La3GaOS5 (Pnma): theory against experiment

Band gap. Calculations give 1.85 eV with HSEsol, 1.50 eV with r2SCAN, 2.01 eV with HSE06 and 2.37 eV with DD-r2SCANH with spin-orbit coupling. Experiment gives 2.3 eV (diffuse reflectance).

Volume. Calculations give 22.01 Å³/atom with r2SCAN and 21.18 Å³/atom with HSEsol. In the lab it is 21.67 Å³/atom (diffraction).